{"compound": "In3GaN4", "space_group": "Cm", "system": "interstitial N, in equilibrium with the phases into which the crystal would decompose", "method": "r²SCAN with HSE06 band edges", "remark": "further charges may be stable", "formation energy with Fermi level in mid gap [eV]": 1.83}
{"compound": "Ba3Ta6Si4O26", "space_group": "P-62m, #189", "system": "neutral missing tantalum atom, at the Ta-rich extreme", "method": "DFT (r2SCAN)", "unrelaxed formation energy [eV]": 21.12, "change of net moment [μB]": 1}
{"compound": "GaAl4P5", "space_group": "Imm2", "system": "Si on Al's site, site 4d at 0 0.4 0, in the growth that favours it most", "method": "r²SCAN with HSE06 band edges", "formation energy with Fermi level at valence band top (charge +1) [eV]": -1.24, "formation energy with Fermi level at valence band top (charge 0) [eV]": 0.99}
{"compound": "D019 WCo3", "space_group": "P6_3/mmc, #194", "system": "dilute limit of Al doping", "method": "DFT (r2SCAN)", "remark": "it replaces Co; with a chemical potential of 0.0 eV for the replaced atom", "heat of solution from its element [eV]": -0.34}
{"compound": "(11-1)-oriented CaCoN3 surface", "space_group": "C2/m, #12", "system": "top layer N, then N and CaCoN, from the bulk band edges", "method": "DFT (r2SCAN)", "electron affinity [eV]": 3.08}
{"compound": "(100)-oriented Ba2YInS5 surface", "space_group": "Cmc2_1, #36", "system": "top layer Ba2YInS5, then Ba2YInS5, from the bulk band edges", "method": "r²SCAN+rVV10", "electron affinity [eV]": 3.11}
{"compound": "HfZrO4", "space_group": "Pc, #7", "system": "lanthanum-on-hafnium substitution adjacent to a carbon-on-oxygen substitution, ordered alloy phase", "method": "hybrid DFT (HSE06)", "net spin moment (charge +1) [μB]": 0, "net spin moment (charge -1) [μB]": 0, "net spin moment (charge -3) [μB]": 0}
{"compound": "Ca0.9Sr0.1WO4", "space_group": "I4_1/a, #88", "system": "chemically disordered alloy", "method": "hybrid DFT (HSE06)", "gaps to the conduction edge at other points (near k = (0.36, 0.54, 0)) [eV]": 6.00}
{"compound": "4H-SiC", "system": "tantalum interstitial defect", "method": "DD-RSH-CAM", "emission width at 300 K (hole capture at charge +1) [eV]": 0.41}
{"compound": "α-Bi2O2(SeO3)", "system": "tin-on-bismuth substitution, 4c site at fractional coordinates (0.38, 0.25, 0.47), growth optimized for forming this defect", "method": "r²SCAN+rVV10 with HSE06 band edges", "formation energy with Fermi level in mid gap [eV]": 1.54}
{"compound": "(100)-oriented MnPtS4 surface", "space_group": "C2/m, #12", "system": "top layer 2 S, then MnPt", "method": "r²SCAN+rVV10", "moment within spheres of topmost atoms (Mn) [μB]": 3.04}
{"compound": "(100)-oriented BaSrMnSe3 surface", "space_group": "Pnma, #62", "system": "top layer Ba, then Se", "method": "r²SCAN+rVV10", "filled surface states above valence top [eV]": 0.14, "tensile surface stress averaged over directions [N/m]": 0.1}
{"compound": "(112)-oriented Ti2Pt2AlSb surface", "space_group": "I-42d, #122", "system": "top layer 2 Ti, then Pt and, on the other side, top layer AlSb, then Pt", "method": "DFT (r2SCAN)", "mean surface energy [J/m²]": 1.63, "mean tensile surface stress averaged over directions [N/m]": 0.3}
{"compound": "1T'-MoTe2", "system": "dilute limit of Ti doping", "method": "r²SCAN+rVV10", "remark": "it replaces Mo; with a chemical potential of -0.87 eV for the replaced atom", "heat of solution from its element [eV]": -1.81}
{"compound": "zinc-blende GaSb", "space_group": "F-43m", "system": "Zn on Ga's site next to a vacancy of Ga", "method": "hybrid DFT (HSE06)", "binding energy (positive if they attract) (Fermi level at mid-gap) [eV]": -0.25, "binding energy (positive if they attract) (Fermi level at the conduction band's bottom) [eV]": -0.66}
{"compound": "CdZnSe2", "space_group": "R3m, #160", "system": "missing cadmium atom, at the defect's most favorable μ limit", "method": "r²SCAN+rVV10 with HSE06 band edges", "remark": "further charges may be stable", "formation energy with Fermi level at valence band top (charge +2) [eV]": 1.71, "formation energy with Fermi level at valence band top (charge 0) [eV]": 2.01, "formation energy with Fermi level at valence band top (charge -1) [eV]": 2.09, "formation energy with Fermi level at valence band top (charge -2) [eV]": 3.00}
{"compound": "Cr3C2", "space_group": "Pnma", "system": "(101) surface, ending in C over Cr, Cr and CrC", "method": "DFT (r2SCAN)", "work function [eV]": 4.23}
{"compound": "YbBiCl6", "space_group": "C2, #5", "method": "r²SCAN+rVV10", "sizes of spin moments (with spin-orbit coupling, Yb) [μB]": 0.79}
{"compound": "monoclinic ZrO2", "space_group": "P2_1/c, #14", "system": "hydrogen interstitial defect adjacent to a magnesium-on-zirconium substitution", "method": "PBE0", "binding energy (positive if they attract) (Mg_Zr(-2) + H_i(+1) → Mg_Zr–H_i(-1)) [eV]": 0.95, "binding energy (positive if they attract) (Mg_Zr(-2) + H_i(-1) → Mg_Zr–H_i(-3)) [eV]": -0.18}
{"compound": "Mo", "system": "dilute limit of Ti doping", "method": "DFT (r2SCAN)", "remark": "it replaces Mo", "heat of solution from its element [eV]": -0.96, "heat of solution at saturation [eV]": -0.17, "change of volume [Å³ per solute atom]": -0.3, "strongest binding with a neighbouring vacancy [eV]": -0.16}
{"compound": "(130)-oriented RbLiBr2 surface", "space_group": "Cmcm, #63", "system": "top layer Li, then Rb, from the bulk band edges", "method": "hybrid DFT (HSE06)", "ionization energy [eV]": 6.58}
{"compound": "Lu2ZrO5", "space_group": "Cmcm, #63", "system": "missing oxygen atom, Wyck. 8f, x/a = 0, y/b = 0.05, z/c = 0.62", "method": "hybrid DFT (HSE06)", "transition level above valence band (+2/+1) [eV]": 3.19, "transition level below conduction band (+2/+1) [eV]": 2.61, "transition level above valence band (+1/0) [eV]": 4.14, "transition level below conduction band (+1/0) [eV]": 1.66, "transition level above valence band (0/-1) [eV]": 5.38, "transition level below conduction band (0/-1) [eV]": 0.42}
{"compound": "β′-As2Te3", "system": "neutral missing tellurium atom, 2e site (0.77, 0.25, 0.35), under Te-rich conditions", "method": "r²SCAN+rVV10", "change of net moment [μB]": 0.0}
{"compound": "Ti9Se2", "space_group": "Pbam, #55", "system": "neutral missing titanium atom, Wyckoff position 4g (0.22, 0.21, 0), Ti-rich limit", "method": "DFT (r2SCAN)", "unrelaxed formation energy [eV]": 1.82, "change of net moment [μB]": 0.1}
{"compound": "orthorhombic CaTa2O6", "method": "DFT (r2SCAN)", "volume [Å³/atom]": 12.4, "measured": "volume 12.41 Å³/atom (diffraction)"}
{"compound": "bulk 2H-WSe2", "space_group": "P6_3/mmc, #194", "system": "interstitial bromine (Br_{i}) diffusion, charge state +1", "method": "hybrid DFT (HSE06)", "migration barrier (within the (0 0 1) plane) [eV]": 0.25}
{"compound": "Cu3Ga3SiSe8", "space_group": "P-4, #81", "system": "tin-on-gallium substitution, Wyckoff site 2g, x = 0, y = 0.5, z = 0.74", "method": "hybrid DFT (HSE06)", "transition level above valence band (+1/0) [eV]": 1.39, "transition level below conduction band (+1/0) [eV]": 0.59, "transition level above valence band (0/-1) [eV]": 1.64, "transition level below conduction band (0/-1) [eV]": 0.35}
{"compound": "Fe5Si2B", "space_group": "I4/mcm, #140", "system": "neutral missing iron atom, Wyckoff position 4b (0, 0.5, 0.25), in the Fe-rich limit", "method": "DFT (r2SCAN)", "unrelaxed formation energy [eV]": 1.40, "change of net moment [μB]": 2.9}
{"compound": "TlLaGeSe4", "space_group": "Pbca, #61", "system": "magnesium-on-lanthanum substitution", "method": "r²SCAN+rVV10 with HSE06 band edges", "transition level above valence band (+1/0) [eV]": 0.22, "transition level below conduction band (+1/0) [eV]": 1.77, "transition level above valence band (0/-1) [eV]": 0.33, "transition level below conduction band (0/-1) [eV]": 1.66}
{"compound": "(001)-oriented marcasite-type RuSb2 surface", "space_group": "Pnnm, #58", "system": "top layer RuSb2, then RuSb2", "method": "DFT (r2SCAN)", "work function [eV]": 4.39}
{"compound": "(001)-oriented Zr2Pt2GaBi surface", "space_group": "I-42d, #122", "system": "top layer a half-occupied layer of Pt, then Zr2GaBi", "method": "DFT (r2SCAN)", "outer atoms move out from slab middle (Pt) [Å]": -0.43}
{"compound": "minrecordite CaZn(CO3)2", "system": "lithium-on-zinc substitution", "method": "r²SCAN with HSE06 band edges", "remark": "further charges may be stable", "zero phonon line (electron capture at charge 0) [eV]": 4.73, "relaxation energy (electron capture at charge 0) [eV]": 1.28, "mean phonon energy (electron capture at charge 0) [meV]": 85, "lower bound on the Huang Rhys factor (electron capture at charge 0)": 15.0, "classical barrier to nonradiative capture (electron capture at charge 0) [eV]": 2.33, "emission peak if radiative (electron capture at charge 0) [eV]": 3.45}